Calculated properties

According to TASK, the (110) surface of MgScNi (P4/mmm) (4.5 Å film) has an E_vac − E_F of 3.21 eV.
At the vdW-DF-C09 level, BaCrS2 (P4/nmm) shows a largest atomic spin magnetic moment of 3.513 μB.
According to HISS, cadmium replacing lithium (8-fold site) in cubic Li9NS3 (Pm-3m) (1 out of 36) has a theoretical largest energy gap near the Fermi level of 2.731 eV, a theoretical highest occupied to lowest unoccupied eigenvalue gap of 1.050 eV, a total magnetization of the cell of 1 μB and a largest atomic spin magnetic moment of 0.106 μB.
At the optB88-vdW level, WMoS2Te2 (P21/m) shows a density of states within about 0.4 eV of the Fermi energy of 0.320 states/eV per atom.
At the GGA-PBEsol level, the neutral nitrogen vacancy in hexagonal BiInTi4N2 (P-6m2) (periodic cell with 32 atoms) shows a density of states within about 0.4 eV of the Fermi energy of 0.701 states/eV per atom.
According to BEEF-vdW, MAX-phase GaCr2N has a density of states within about 0.4 eV of the Fermi energy of 0.951 states/eV per atom, a spin polarisation near the Fermi level of 10.72 % and a largest atomic spin magnetic moment of 0.653 μB. Experiment gives it an ordered moment of 1.56 μB (for Cr, 6 K, neutron powder diffraction).
At the r2SCAN+D4 level, bismuth replacing sulfur (site 1 of 4) in monoclinic ZnCdSSe (Pm) (Bi doping level: 12.5%) (remark: doubtful: the moment doesn't fit the electron count, so bands are partly filled on this k-mesh) shows a total magnetization of the cell of 0.778 μB and a largest atomic spin magnetic moment of 0.194 μB.
According to HSE, triclinic SnCdGePAs (P1) has a density of states within about 0.4 eV of the Fermi energy of 0.045 states/eV per atom.
According to GGA-PBEsol, trigonal Al6As5N (P31m) has an average electron effective mass of 0.13 m_0.
At the HSE level, the (101) surface plane of tetragonal NiNb4As (P4/mcc) (d_slab = 7.8 Å) shows a density of states within about 0.2 eV of the Fermi energy of 0.644 states/eV per atom.
At the r²SCAN level, the (001) surface plane of monoclinic RuTl2Cl2Br4 (C2/m) (d_slab = 17.5 Å) shows an E_vac − E_VBM of 5.89 eV.
According to GGA-PBEsol, monoclinic W4B3 (C2/m) has a lowest ω_opt(Γ) (< 0 if imaginary) of 131.6 1/cm.
According to r²SCAN, substitutional silicon in ferrite (iron) (1 out of 32) has a density of states within about 0.4 eV of the Fermi energy of 0.702 states/eV per atom, a spin polarisation near the Fermi level of -53.39 %, a total magnetization of the cell of 80.14 μB and a largest atomic spin magnetic moment of 2.793 μB.
According to HISS, orthorhombic strontium zinc oxide (SrZnO2) (Pna21) has a theoretical min. direct gap of 4.483 eV. When SrZnO2 (Pnma) is measured, the band gap is 3.95 eV (nanostructure, optical absorption edge).
According to GGA-PBEsol, the (10-10) surface plane of C14 Laves phase Ag2K (d_slab = 14.9 Å) has an E_vac − E_F of 2.40 eV.
According to rVV10, a two-dimensional (2D) nanosheet of monoclinic Mo3WSe4Te4 (Cm) (1L) has an average electron effective mass of 0.60 m_0.
At the r²SCAN level, the neutral scandium self-interstitial in tetragonal BiSc4Sb2 (I-42d) (pure-element reservoirs, 28-atom supercell) shows a formation energy E_f of 2.77 eV.
According to GGA-PBEsol, cubic Zn4MnZr (F-43m) has a density of states within about 0.4 eV of the Fermi energy of 0.416 states/eV per atom, a spin polarisation near the Fermi level of -74.23 % and a largest atomic spin magnetic moment of 2.125 μB.
According to r²SCAN, the neutral magnesium vacancy in rhombohedral Ag9Mg2Sr (R-3m) (periodic cell with 48 atoms) has an average outward displacement of the defect's nearest neighbors of 0.009 Å and a largest host-atom relaxation distance of 0.097 Å.
At the GGA-PBEsol level, tetragonal Al3FeMn2 (P4/mmm) shows a polycrystalline transverse sound velocity of 4.153 km/s and a Debye temperature Θ_D from the average sound velocity of 597.6 K.
At the MS1 level, tetragonal dihafnium silicide (Hf2Si) (I4/mcm) shows a density of states within about 0.4 eV of the Fermi energy of 0.440 states/eV per atom.
At the HSE level, the (110) surface plane of cubic CrInCs2I6 (Fm-3m) (d_slab = 8.3 Å) (remark: not the ground state) shows a theoretical E_g of 1.86 eV.
According to GGA-PBEsol, orthorhombic CoCaO2 (Cmmm) (remark: doubtful) has a ΔH_f of -1.71 eV per atom.
At the LDA level, C substituting for Sn in SnGe2Si5 (Amm2) (1 in 4) (remark: doubtful: it includes the strain energy of another functional's geometry) shows an energy of substitution of 0.88 eV.